Simulation summary

C20H12Cd3N14S6 (space group P-1) | r2SCAN+rVV10 | shear modulus: 7.0 GPa | Young's modulus: 18.3 GPa | Poisson ratio: 0.31 | density: 2.20 g cm⁻³ | B: 14.7 GPa | universal anisotropy index (5G_V/GR + KV/KR − 6): 2.9
Na₂PaNpTe₄ (sodium protactinium neptunium telluride) (space group P2/m, No. 10) | r2SCAN+rVV10 | ħω_p: 0.87 eV | rms electron group velocity at EF: 1.86 ×10⁵ m/s | bulk resistivity × electron mean free path: 129 ×10⁻¹⁶ Ω m² | smallest principal plasma frequency: 0.27 eV | ħω_p (max): 1.22 eV | ρ0λ along the best axis: 72.4 ×10⁻¹⁶ Ω m²
intermetallic CaY₂Al (space group Immm, No. 71) | r2SCAN meta-GGA | mean imaginary dielectric constant ε₂ due to interband transitions at wavelengths of 800 to 2500 nm: 32
intermetallic Hf₃TiRu₂ (space group P4/mmm, No. 123) | r2SCAN meta-GGA | (ρλ)_max (worst transport axis): 27.3 ×10⁻¹⁶ Ω m²
intermetallic Pd₂Bi (space group I4/mmm, No. 139) | r2SCAN meta-GGA | bulk modulus: 123 GPa
Li₄RhZrO₆ (lithium rhodium zirconium oxide) (space group C2, No. 5) | r2SCAN meta-GGA | computed energy band gap: 0.3 eV
intermetallic Pd₃Pt (space group Cmmm, No. 65) | r2SCAN meta-GGA | interband contribution to ε2 at 3 eV: 10 | interband contribution to ε2 at 5 eV: 4.4
TlHgCdCl5 (space group C2/c) | r2SCAN+rVV10 | barycentre of the filled part of the Cd 4d band referenced to the valence band edge Ev: -6.82 eV | per-atom electron population of the occupied Cl(3p) states: 5.6 | barycentre of the filled part of the Cl 3p band referenced to the valence band edge Ev: -1.65 eV
intermetallic Mg₆Ag₁₀Zn (space group P-31m, No. 162) | r2SCAN meta-GGA | unsigned quadrupole coupling constant (QCC) of Zn: 9.01 MHz | highest pure quadrupole resonance frequency of zinc: 2.70 MHz
intermetallic La₂Zn₃GaAl₄ (space group P-4m2, No. 115) | r2SCAN meta-GGA | average QTAIM atomic volume of La: 23.2 Å³ | average QTAIM atomic volume of Zn: 23.5 Å³ | average QTAIM atomic volume of Ga: 24.6 Å³ | average QTAIM atomic volume of Al: 14.5 Å³
Sc₄Si₂N (space group I4/mmm, No. 139) | r2SCAN meta-GGA | d(log moment)/d(log volume): 2.19 | B: 107 GPa
Sr2Ni3AuSb4 (space group P-4m2) | r2SCAN meta-GGA | per-atom electron population of the occupied Ni(3d) states: 9.0 | band center ε_3d − EF of occupied Ni states: -1.72 eV | per-atom electron population of the occupied Au(5d) states: 9.7 | band center ε_5d − EF of occupied Au states: -5.21 eV | per-atom electron population of the occupied Sb(5s) states: 1.7 | band center ε_5s − EF of occupied Sb states: -9.81 eV
intermetallic Ca₂Ag₃ZnSn₄ (space group P-4m2, No. 115) | r2SCAN meta-GGA | computed energy band gap: 0.0 eV
intermetallic Y₃Ga₇Al₂ (space group Cmmm, No. 65) | r2SCAN meta-GGA | lightness in the CIE L*a*b* color space: 83 | colour parameter a*: 0.00 | CIELAB b*: 0.00 | C* (CIELAB color): 1
BaPdScSe3 (space group Pnma) | r2SCAN+rVV10 | EFG tensor eigenvalue Vzz for Ba: -4.33 ×10²¹ V/m² | quadrupole asymmetry parameter for barium: 0.39 | unsigned quadrupole coupling constant (QCC) of Ba: 24.7 MHz | highest pure quadrupole resonance frequency of barium: 12.6 MHz | EFG tensor eigenvalue Vzz for Sc: -1.35 ×10²¹ V/m² | quadrupole asymmetry parameter for scandium: 0.72
intermetallic Co₅Ni₄Pt₄ (space group I4/m, No. 87) | r2SCAN meta-GGA | d(log moment)/d(log volume): 0.45 | B: 226 GPa
MoF5 (space group C2/m) | r2SCAN+U+rVV10 | ratio of bulk modulus to shear modulus: 1.30 | longitudinal speed of sound: 3.03 km s⁻¹ | shear sound velocity: 1.87 km s⁻¹ | average speed of sound: 2.06 km s⁻¹ | TD: 259 K | minimum lattice contribution to the thermal conductivity: 0.67 W/(m K)
intermetallic FeNi₂Pt₉ (space group P4/mmm, No. 123) | r2SCAN meta-GGA | average QTAIM atomic volume of Fe: 9.3 Å³ | average QTAIM atomic volume of Ni: 10.0 Å³ | average QTAIM atomic volume of Pt: 16.0 Å³
LiSi₂BO₆ (space group P2₁, No. 4) | r2SCAN shifted to the HSE06 gap | RI (long-wavelength limit): 1.54 | electronic contribution to the dielectric constant: 2.37 | n at 589 nm: 1.55 | long-wavelength refractive-index anisotropy: 0.005 | 589 nm birefringence: 0.005 | Abbe coefficient: 92
kroehnkite Na₂Cu(SO₄)₂·2H₂O | r2SCAN+U | total magnetic moment per atom: 0.1 μB per atom
intermetallic Fe₃Ga (space group I4/mmm, No. 139) | r2SCAN meta-GGA | per-atom electron population of the occupied Fe(3d) states: 6.8 | band center ε_3d − EF of occupied Fe states: -2.62 eV | per-atom electron population of the occupied Ga(4s) states: 1.3 | band center ε_4s − EF of occupied Ga states: -7.76 eV | per-atom electron population of the occupied Ga(4p) states: 2.8 | band center ε_4p − EF of occupied Ga states: -3.90 eV
C₂₄H₁₆O₄ (space group C2, No. 5) | r2SCAN+rVV10 | volume: 9 Å³/atom; vs lab value: volume = 9.65 Å³/atom (296 K, diffraction)
intermetallic Mg₈Al (space group I4/mmm, No. 139) | r2SCAN meta-GGA (remark: metallic, and in good metals electrons carry most of the heat) | ratio of bulk modulus to shear modulus: 1.69 | longitudinal speed of sound: 6.38 km s⁻¹ | shear sound velocity: 3.67 km s⁻¹ | average speed of sound: 4.07 km s⁻¹ | TD: 434 K | minimum lattice contribution to the thermal conductivity: 0.98 W/(m K)
Ba2PtAu3Ga4 (space group P-4m2) | r2SCAN meta-GGA | Ba 5d contribution to N(EF) in states per eV per Ba atom: 0.57 | Pt 5d contribution to N(EF) in states per eV per Pt atom: 0.27 | Au 5d contribution to N(EF) in states per eV per Au atom: 0.11 | Ga 4s contribution to N(EF) in states per eV per Ga atom: 0.066 | Ga 4p contribution to N(EF) in states per eV per Ga atom: 0.66
Ca₂TmTaO₆ (calcium thulium tantalum oxide) (space group P2₁/c, No. 14) | r2SCAN meta-GGA | nearest-neighbour bond length d(Ta–O): 1.99 Å | nearest-neighbour bond length d(Tm–O): 2.19 Å | nearest-neighbour bond length d(Ca–O): 2.32 Å
BaSrHfNbO6 (space group F-43m) | r2SCAN meta-GGA | heat of formation: -3.3 eV atom⁻¹
CsTl₃Br₄ (cesium thallium bromide) (space group Cmmm, No. 65) | r2SCAN+rVV10 shifted to the HSE06 gap | RI (long-wavelength limit): 2.02 | electronic contribution to the dielectric constant: 4.09 | n at 589 nm: 2.11 | long-wavelength refractive-index anisotropy: 0.006 | 589 nm birefringence: 0.007 | Abbe coefficient: 15
intermetallic CaAg₂Al (space group Pnma, No. 62) | r2SCAN meta-GGA | DOS(EF): 0.32 per eV per atom
K₄RhO₅ (potassium rhodium oxide) (space group I4, No. 79) | r2SCAN meta-GGA | electron effective mass mn* (density of states): 21 m₀ | effective conduction band density of states (300 K): 2.5e+21 cm^-3 | CB1–CB2 separation within the CBM spin channel: 0.02 eV | mdh*: 20 m₀ | effective valence band density of states (300 K): 2.3e+21 cm^-3 | energy separation to the next valence band of the same spin: 0.07 eV
Y₃P₂Te (space group P6₃/mmc, No. 194) | r2SCAN+rVV10 | density of states at the Fermi level with spin-orbit coupling: 0.23 per eV per atom
intermetallic La₆ScZn₅ (space group Cmmm, No. 65) | r2SCAN meta-GGA | ħω_p: 2.41 eV | rms electron group velocity at EF: 2.68 ×10⁵ m/s | bulk resistivity × electron mean free path: 24.8 ×10⁻¹⁶ Ω m² | smallest principal plasma frequency: 2.29 eV | ħω_p (max): 2.61 eV | ρ0λ along the best axis: 21.1 ×10⁻¹⁶ Ω m²
Mg₂Sc₃CrS₈ (magnesium scandium chromium sulfide) (space group R-3m, No. 166) | r2SCAN meta-GGA | per-atom electron population of the occupied Sc(3d) states: 1.6 | per-atom electron population of the occupied Cr(3d) states: 4.6 | barycentre of the filled part of the Cr 3d band referenced to the valence band edge Ev: -1.76 eV | per-atom electron population of the occupied S(3p) states: 5.0 | barycentre of the filled part of the S 3p band referenced to the valence band edge Ev: -2.10 eV